Computed values

B1 HfC, Ir$_{Hf}$, 1 of 16 replaced by WC => density of states within about 0.4 eV of the Fermi energy 0.253 states/eV per atom
MgCrO$_3$ [No. 148] by DFT (PBEsol) => magnetic moment 0.40 μ_B/atom
TiMo$_2$Si$_2$C$_5$ [No. 160], vanadium replacing Ti, 1 of 4 replaced by BEEF-vdW (remark: doubtful: it includes the strain energy of another functional's geometry) => substitutional energy 0.37 eV
BaHgSnS$_4$ [No. 40], Cs$_{Ba}$, 1 of 4 replaced by r2SCAN+SOC => calculated widest DOS gap near the Fermi level E$_F$ 2.340 eV, calculated HOMO-LUMO gap 0.000 eV; vs lab value: undoped BaHgSnS4 (Ama2): band gap = 2.77 eV (powder)
ordered Hg$_{0.25}$Zn$_{0.75}$Te [No. 31], S$_{Te}$ (site 1 of 3), 1 of 16 replaced by r2SCAN+rVV10 => calculated widest DOS gap near the Fermi level E$_F$ 1.134 eV, calculated HOMO-LUMO gap 1.134 eV
RhPO$_5$ [No. 15], neutral V$_{Rh}$, vs. pure elements, 28 atoms/cell by r2SCAN+D3(BJ) (remark: doubtful: it includes the strain energy of another functional's geometry) => ΔE$_f$ 8.03 eV
Sc$_3$PdGa$_2$ [No. 123], (101) surface plane, 9.4-Å-thick slab by DFT (r2SCAN) => calculated bandgap energy 0.00 eV
NaP$_2$SbS$_6$ [No. 4], As$_{P}$ (site 1 of 2), 1 of 8 replaced by MACE-MPA-0 (machine-learned potential) => substitutional energy 0.95 eV